Simulation summary

DFT (PBE) predicts that ZrN (zirconium mononitride) [#194] (+1.5% biaxial strain in the (0001) plane) has a density of states N(E) averaged over approximately EF ± 0.2 eV of 0.253 states/eV per atom.
r2SCAN meta-GGA gives wolframite nickel(II) tungstate (+2% uniaxial strain along [100]) (remark: not the ground state) a magnetic moment of 0.33 μ_B/atom.
Experimentally, BeO (P63mc) has a volume of 6.90 Å³/atom (diffraction). Tersoff (force field) predicts that BeO [F-43m] has an atomic volume of 7.4 A^3/atom.
DFT (PBEsol) gives ScGaAl2O6 [#146] a calculated minimum vertical band gap of 4.750 eV.